Computed values

RbNaZnTe$_2$ [C2/c] was studied in DFT-HSE06, where its mean atomic volume equals 36.0 A^3/atom.
Within MS2, chalcopyrite magnesium germanium phosphide (at 6 GPa) is found to have a mean atomic volume of 20.5 A^3/atom.
Within SevenNet-0 (machine-learned potential), Al$_7$P$_2$As$_3$Bi$_2$ [R3m] (+0.8% biaxial strain in the (0001) plane) is found to have a mean atomic volume of 25.1 A^3/atom.
Within DFT-r2SCAN, Sc4Ir2Zn [R-3m] is found to have a mean atomic volume of 19.1 A^3/atom.
Pb$_2$CdSeO$_6$ [Fm$\bar{3}$m] was studied in DFT-HSE06, where its mean atomic volume equals 13.0 A^3/atom.
When unstrained CH7N7O4 (Pc) is measured, the volume is 9.59 Å³/atom (293 K, diffraction). Within rVV10, CH$_7$N$_7$O$_4$ [Pc] (+1.5% biaxial strain in the (001) plane) is found to have a mean atomic volume of 9.2 A^3/atom.
Within SevenNet-l3i5 (machine-learned potential), bismuth nickelate [R$\bar{3}$c] is found to have a mean atomic volume of 11.4 A^3/atom.
SnZn$_7$S$_7$Se [P3m1] was studied in DFT-r2SCAN, where its mean atomic volume equals 21.1 A^3/atom.
Ni$_3$Au$_4$ [I4/mmm] (+1.2% uniaxial strain along [100]) was studied in DFT-PBEsol, where its mean atomic volume equals 14.2 A^3/atom.
Within PET-OMat-S (machine-learned potential), Pd7Cd [Fm-3m] (+1.2% biaxial strain in the (110) plane) is found to have a mean atomic volume of 16.0 A^3/atom.
Within DFT-PBEsol, NaCu3S2 [R-3m] is found to have a mean atomic volume of 16.1 A^3/atom.
LiTaO$_2$ [P3m1] (P3m1 order with 38% unlike pairs) was studied in MACE-MPA-0 (machine-learned potential), where its mean atomic volume equals 10.1 A^3/atom.